Simulation summary

formula  space group  system  functional  calculated band gap [eV]  measured
wurtzite BeO  P63mc, #186  (10-10) in-plane biaxial strain of -2%  HSE06 hybrid DFT  9.87  unstrained BeO (wurtzite, P63mc): band gap 10.6 eV
rhombohedral CaCdPH  R-3m, #166  -  B3PW91  2.21  -
triclinic AgMnInS3  P1, #1  -  GW (G0W0 from r²SCAN)  1.55  -
orthorhombic ordered Zn0.5Cd0.5S0.25Se0.25Te0.5  Fmm2, #42  -  DFT (PBEsol)  0.51  -
trigonal Cs2HfBr6  P-3m1, #164  -  HSE06 hybrid DFT  4.38  -
triclinic NS2O  P-1, #2  pressurized to 8 GPa  r²SCAN+D3(BJ)  1.44  -
rhombohedral CaY2SnO6  R3, #146  -  B3PW91  5.61  -
trigonal TiSnSSe3  P3m1, #156  pressurized to 1.5 GPa  HSE06 hybrid DFT  0.74  -
InGa2Sn  Fm-3m  -  HSE06 hybrid DFT  0.00  -
SrPdZnAl2  I4mm  -  r²SCAN-L  0.00  -
Pb4Se3Te  Cmmm  -  HSE06 hybrid DFT  0.64  -
GeSi3  Cmcm  -1.5% biaxial strain in the (001) plane  HSE06 hybrid DFT  0.92  -
tetragonal ordered Ba0.5Ca0.5MoO4  I-4, #82  -  HSE06 hybrid DFT  5.09  -
orthorhombic Sn4O2F2IBr  Cmm2, #35  -  DFT (PBEsol)  1.18  -
half-Heusler TiFeTe  -  -  B3LYP  2.31  -
tetragonal Co2Pt2NiAl  P4mm, #99  -  HSE06 hybrid DFT  0.00  -
Ir2ZnGe  P4/mmm  -  r²SCAN+SOC  0.00  -
Sr2ZnPbS4  P2/m  -  DD-r²SCANH  2.76  -
Pt7Sb  Fm-3m  -  HSE06 hybrid DFT  0.00  -
cubic Sc6AlSnC2  Fm-3m, #225  -  HSE06 hybrid DFT  0.00  -
orthorhombic ordered AlP0.5As0.25Sb0.25  Pmm2, #25  -  HISS  1.38  -
trigonal BeZnSe2  P3m1, #156  -3% uniaxial strain parallel to [0001]  OFR2  2.68  -
monoclinic PbGe  Cm, #8  pressurized to 3 GPa  DFT-LDA  0.00  -
rhombohedral Y2Ru3Ni  R-3m, #166  at the lattice parameters of Sc2Ru3Ni  HSE06 hybrid DFT  0.00  -
tetragonal LiCa2PSe  P4/mmm, #123  (001) in-plane biaxial strain of -4.5%  GW (G0W0 from r²SCAN)  2.62  -
tetragonal Na2GeMoN4  I-4, #82  -0.8% uniaxial strain parallel to [001]  BLYP  1.76  -
tetragonal NbTi2Mo5  I4/mmm, #139  at the lattice parameters of NbW2Mo5  HISS  0.00  -
rhombohedral Na2CaGeCl6  R3, #146  -  DFT (PBEsol)  3.94  -
monoclinic Sr2CAs2ClBr  Cm, #8  -  r2SCAN meta-GGA  1.48  -
rhombohedral Y3Si2  R-3m, #166  -  HSE06+D3(BJ)  0.00  -
rhombohedral Ca2Rh3Cd  R-3m, #166  -  HSE06 hybrid DFT  0.00  -
monoclinic ordered In0.75Ga0.25Se0.75S0.25  Cm, #8  +1.5% uniaxial deformation along [001], cell otherwise fixed  r²SCAN+rVV10  0.85  -